Crystal  Space group  Case  Theory  Remark  Theoretical energy band gap [eV]  experiment
HfMo2Se4Te2  Cm  -  HISS  -  0.0  -
silver difluoride (AgF2)  Cmce  -  r²SCAN  doubtful: a missing or small moment may come from starting with too little spin, or none  0.0  AgF2 (alpha-AgF2, Pbca): band gap = 2.2 eV (ceramic, spectroscopic ellipsometry)
InAl5PSb5  P3m1  on the lattice of InGa5PSb5  HSE  -  0.4  -
BiAs7S12  Pm  -0.8% biaxial strain in the (010) plane  DFT-LDA  -  0.8  -
Cu4Zr2Te5S  Cm  +1.5% biaxial strain in the (001) plane  HSE  -  0.8  -
magnesium thiogallate (MgGa2S4)  R3m  -  LAK  -  1.6  -
La4Ag2MgGa  R-3m  -  r²SCAN  -  0.0  -
Ta4RhIn  I422  -  r²SCAN  -  0.0  -
Ge3Bi2Te6  R3m  +0.75% uniaxial strain along [11-20]  HSE12  -  0.0  unstrained Ge3Bi2Te6 (R-3m): band gap = 0.24 eV (0 K)
C14H22Cl2Cu2N4O2  P-1  at 2 GPa  DFT-LDA  -  0.9  -
PtBiSe  Pmn21  +2.25% shear strain between [001] and [100]  HSE  -  0.0  unstrained PtBiSe (pyrite type): band gap = 0 eV (a metal, no gap)
C6H22N2O6P2  P21/c  -  vdW-DF-C09  -  6.6  -
Hg3Zn3SSe5  P3m1  -  HSEsol  -  0.4  -
C6H8Te4  P1  at 4 GPa  GW (G₀W₀@HSE06)  -  1.4  -
SnCl3Br  Pmn21  -  rev-vdW-DF2  -  2.5  -
Ba2HgAs2  Cmc21  -  HSE  -  0.6  -
Nb4Co3Ni3Cu2  Pm  -0.8% biaxial strain in the (001) plane  r²SCAN  -  0.0  -
NbPtS2Se2  Pm  -  HSE06+D3(BJ)  -  0.0  -
V2Al  Fmmm  -  r²SCAN  -  0.0  -
K2NbVS4  P-6m2  -  GGA-PBEsol  -  0.2  -
Rb2AgLaCl6  Fm-3m  -  HSE06@PBE  -  4.9  -
NbCuCo  P63/mmc  -  r²SCAN  -  0.0  -
ZrNi7  P-6m2  on the lattice of TaNi7  PBEsol+DMFT  -  0.0  -
Ti3SbTe6  R-3  on the lattice of Ti3VTe6  r²SCAN  -  0.0  -
TaPt6Ge  P4/mmm  -  TM  -  0.0  -
HfTi2Zn2Al2  P2/m  -  r²SCAN-L  -  0.0  -
AgSbS16F6  C2/c  -  HSE06+D3(BJ)  -  3.7  -
YPt5As  P4/mmm  -  GGA-PBEsol  -  0.0  -
MgAg2TeSe4  Imma  -0.5% biaxial strain in the (010) plane  TM  -  0.0  -
PbMg2Se2Te  Immm  -  PBE0  -  1.7  -
TaVCo3Cu  R3m  -  HSE  -  0.0  -
Mg2GdAu  I4/mmm  -  PBEsol+U  -  0.0  -